| Formula | Space group | System | experiment | Theory | Remark | Result |
|---|---|---|---|---|---|---|
| HgZn$_3$S$_4$ | P$\bar{4}$m2 | -1.2% (001) biaxial strain | - | HSE06@PBE | - | calculated E$_{gap}$ 2.26 eV |
| tetragonal Bi<sub>2</sub>PbCd | P-4m2 | - | - | PET-MAD-S 1.6 (machine-learned potential) | doubtful: it relaxed to a cell whose proportions differ from the given one's by over 8% | Voigt–Reuss–Hill shear modulus 7.58 GPa; isotropic Young's modulus in the Voigt–Reuss–Hill (VRH) scheme 21.18 GPa; elastic stiffness coefficient c$_{11}$ 40.30 GPa; elastic stiffness coefficient c$_{12}$ 34.92 GPa; elastic stiffness coefficient c$_{13}$ 31.11 GPa; elastic stiffness coefficient c$_{33}$ 35.86 GPa |
| PtNiGeSi | Pmn2$_1$ | - | - | PBEsol | - | density of states at the Fermi energy 0.308 states/eV per atom |
| Na$_2$MnFeF$_7$ | Imma | - | - | r2SCAN | - | largest local magnetic moment (spin contribution) 4.520 Bohr magnetons |
| PdAuAg6 | P4/mmm | - | - | EAM (force field) | - | elastic stiffness coefficient c$_{44}$ 54.01 GPa; polycrystalline Poisson's ratio ν (Hill average) 0.357; speed of sound (longitudinal, polycrystalline) 3.665 km/s; S-wave velocity of the polycrystalline material 1.728 km/s; elastic Debye temperature θ$_D$ 227.1 K |
| ZnGeN$_2$ | R$\bar{3}$m | - | ZnGeN2 (Pna21): highest zone-centre phonon = 785.9 cm⁻¹ (single crystal, polarized micro-Raman) | optB88-vdW | without LO-TO splitting | ω$_{max}$(Γ) 611 cm-1 |
| Al6PAs5 | P3m1 | on the lattice of Ga6PAs5 | - | LDA | - | calculated direct band gap 2.024 eV |
| PbCdHgSn$_2$S$_5$ | I4mm | - | - | PBE | - | formation energy per atom -0.37 eV atom⁻¹ |